Task: estimate the DFT-PBEsol result for orthorhombic MnCoNi$_{6}$ (Pmm2, No. 25).
Answer: cell volume per atom 10.6 A^3/atom

Task: estimate the DFT-r2SCAN result for monoclinic Pb$_{6}$S$_{5}$Se (C2/m, No. 12).
Answer: cell volume per atom 27.1 A^3/atom

Q: What does DFT-r2SCAN give for orthorhombic Ru$_{3}$Pt (Imm2, No. 44) (biaxial ε$_{∥}$ = +2.25%, (001) plane)?
A: The cell volume per atom is 14.4 A^3/atom.

Task: estimate the DFT-PBE result for rhombohedral K$_{6}$IrCrF$_{12}$ (R$\bar{3}$m, No. 166).
Answer: cell volume per atom 17.9 A^3/atom

Q: What does MACE-MPA-0 (machine-learned potential) give for rhombohedral Ge$_{3}$Si$_{3}$N$_{8}$ (R3, No. 146) (ε_[0001] = +1.5%, uniaxial)?
A: The cell volume per atom is 10.8 A^3/atom.

In the lab, unstrained ZnGeN2 (Pna21) shows a volume of 11.40 Å³/atom (diffraction).
Task: estimate the DFT (LDA) result for rhombohedral ZnGeN$_{2}$ (R3m, No. 160) (biaxial ε$_{∥}$ = +0.8%, (0001) plane).
Answer: cell volume per atom 11.4 A^3/atom

Task: estimate the PET-MAD-S 1.6 (machine-learned potential) result for La2CdS4 (I-42d).
Answer: cell volume per atom 23.9 A^3/atom

In the lab, InN (P63mc) shows a volume of 15.39 Å³/atom (diffraction).
Task: estimate the GFN1-xTB (tight binding) result for B1 InN (initial structure: rock salt).
Answer: cell volume per atom 14.3 A^3/atom

Q: What does DFT-PBE give for tetragonal Ga$_{3}$Al (P4/mmm, No. 123)?
A: The cell volume per atom is 18.2 A^3/atom.

As measured, CdSe (P63mc) has a volume of 28.05 Å³/atom (diffraction).
Task: estimate the DFT (LDA) result for wurtzite CdSe.
Answer: cell volume per atom 27.6 A^3/atom

Q: What does PBE+U give for CuCoMnF6 (P-31c)?
A: The cell volume per atom is 12.3 A^3/atom.

Task: estimate the PW91 result for hexagonal Mn$_{6}$IrAu (P$\bar{6}$m2, No. 187).
Answer: cell volume per atom 12.1 A^3/atom